Simulation summary

* chalcopyrite AgInS2, (110) biaxial strain, ε = -2%: DFT-r2SCAN computed smallest valence-to-conduction band gap at the same k-point 0.837 eV [experiment: unstrained AgInS2 (chalcopyrite, I-42d): band gap = 1.9 eV (direct, at unspecified low temperature, electroreflectance)]
* InGaAl2P4 (R3m), (10-10) biaxial strain, ε = +0.75%: GFN1-xTB (tight binding) cell volume per atom 23.0 A^3/atom
* IrCoGeSi (P2_1), +1.5% strain along [100], no Poisson relaxation: DFT-PBE computed energy band gap 0.00 eV
* CdTe: PBE0 computed smallest valence-to-conduction band gap at the same k-point 2.313 eV [experiment: band gap = 1.44 eV]
* Mg4SSe3 (Pm): DFT-PBEsol calculated density 3.018 g cm⁻³, average distance from each atom to its closest neighbor 2.509 Å, unit-cell parameter a 6.688 Å, unit-cell edge length b 4.169 Å, lattice parameter c 7.226 Å, lattice angle β of the conventional cell 90.02 degrees
* HfSe2 (I41/amd): SevenNet-l3i5 (machine-learned potential) lowest optical-branch frequency at the BZ center (negative for an imaginary mode) 22.71 1/cm
* rutile GeO2: HSEsol computed smallest valence-to-conduction band gap at the same k-point 2.995 eV [experiment: band gap = 4.68 eV (rutile, 10 K, optical absorption)]
* Cu3NbS2O2 (Cmm2): DFT-r2SCAN calculated density 4.160 g cm⁻³, average distance from each atom to its closest neighbor 2.104 Å, unit-cell parameter a 7.294 Å, unit-cell edge length b 7.807 Å, lattice parameter c 5.323 Å, average of the 4 shortest interatomic distances from the O site 2.144 Å
* Cd4GeSiO8 (P3m1): SevenNet-l3i5 (machine-learned potential) (remark: without LO-TO splitting) highest optical phonon frequency at Γ 864 1/cm
* C (Fd-3m), at 2 GPa: SCC-DFTB (tight binding) cell volume per atom 5.6 A^3/atom [experiment: C (Fd-3m) at ambient pressure: volume = 5.67 Å³/atom (303 K, diffraction)]
* La4FeCuO8 (Cmmm), -0.8% biaxial strain in the (010) plane: PET-OMat-S (machine-learned potential) cell volume per atom 14.6 A^3/atom
* HgZn2In (F-43m): DFT-PBEsol cell volume per atom 19.8 A^3/atom
* CsOs2O6 (Fd-3m): DFT-r2SCAN cell volume per atom 14.7 A^3/atom
* HfZr (P-6m2), (0001) biaxial strain, ε = +3%: DFT-PBEsol lowest optical-branch frequency at the BZ center (negative for an imaginary mode) 86.64 1/cm
* Ti3GeO8 (P2), at the lattice parameters of Sn3GeO8: PBEsol+U computed energy band gap 2.03 eV
* MgCd2Zn3O6 (Cm), (100) biaxial strain, ε = +3.6%: DFT-r2SCAN unit-cell parameter a 11.91 Å, unit-cell edge length b 3.462 Å, lattice parameter c 8.219 Å, calculated density 5.513 g cm⁻³, average distance from each atom to its closest neighbor 2.026 Å, smallest first-neighbour distance of cadmium 2.188 Å
* TaNb2VC2 (Cm), +3.6% axial strain in the [100] direction: DFT-r2SCAN density of states N(E) averaged over approximately E_F ± 0.2 eV 0.320 states/eV per atom, strain energy 10.18 meV/atom, stress along the uniaxial loading direction (positive for tension) 7.597 GPa
* BaVS3 (P6_3/mmc): optB88-vdW density of states N(E) averaged over approximately E_F ± 0.2 eV 0.709 states/eV per atom, spin polarization near the Fermi level 81.30 %, largest on-site spin moment 0.753 μB
* Zn6S5Se (P3m1), (0001) biaxial strain, ε = -1%: HSE06@PBE computed smallest valence-to-conduction band gap at the same k-point 2.725 eV
* Co3NiSi4 (R3): revPBE density of states N(E) averaged over approximately E_F ± 0.2 eV 0.392 states/eV per atom
* GeSi5N8 (Pm), +2% axial strain in the [010] direction: DFT-PBE unit-cell parameter a 7.689 Å, unit-cell edge length b 3.014 Å, lattice parameter c 7.712 Å, calculated density 3.480 g cm⁻³, average distance from each atom to its closest neighbor 1.752 Å, smallest first-neighbour distance of germanium 1.824 Å
* chalcopyrite MgSiAs2 (I-42d): DFT-PBEsol cell volume per atom 23.4 A^3/atom
* cristobalite-like GeSe2 (I-42d), -2.4% uniaxial strain along [100]: DFT-PBEsol lattice parameter c 9.832 Å, calculated density 4.834 g cm⁻³, average distance from each atom to its closest neighbor 2.377 Å, smallest first-neighbour distance of germanium 2.377 Å, first-shell Ge bond distance (max.) 2.379 Å, ⟨ε_⊥⟩ 0.428 % [experiment: unstrained GeSe2 (I-42d): a = 5.731, c = 9.691 Å (powder X-ray diffraction); unstrained GeSe2 (amorphous): density = 4.16 g/cm³ (293 K)]
* Sr2Ca2As2O (Cmm2), (100) biaxial strain, ε = +1%: DFT-PBEsol electron band mass 0.27 m₀
* HfO2 (Pca21): SCAN ΔH_f -3.90 eV/atom [experiment: HfO2 (phase not stated): formation enthalpy = -1145.5 kJ/mol]
* KAsCO (R3m): DFT-r2SCAN unit-cell parameter a 4.928 Å, lattice parameter c 15.67 Å, calculated density 2.147 g cm⁻³, average distance from each atom to its closest neighbor 1.753 Å
* hexagonal BN, (0001) biaxial strain, ε = -1.5%: HSE06@PBE computed smallest valence-to-conduction band gap at the same k-point 4.968 eV [experiment: BN (hexagonal (layered), P63/mmc): smallest direct gap = 6.42 eV (film, 300 K, photocurrent excitation spectroscopy)]
* Pt2Ru3 (I4/mmm), (001) biaxial strain, ε = +0.8%: DFT-PBE ε_zz (z normal to the (001) plane) -0.759 %
* Mg2HgTe3 (I-4m2): PET-OMat-S (machine-learned potential) cell volume per atom 35.3 A^3/atom
* Sr2HfMnO6 (P4/mmm), (001) biaxial strain, ε = +2.4%: PW91 (remark: not the ground state; doubtful) density of states N(E) averaged over approximately E_F ± 0.2 eV 0.163 states/eV per atom, spin polarization near the Fermi level 93.55 %
* YAg (Pm-3m): MACE-MPA-0 (machine-learned potential) incompressibility 62 GPa [experiment: bulk modulus = 70.1 GPa (single crystal, from measured single-crystal elastic constants)]
* SnGe3Si2P8 (Pm): DFT-PBEsol mean first-shell distance at the P site 2.320 Å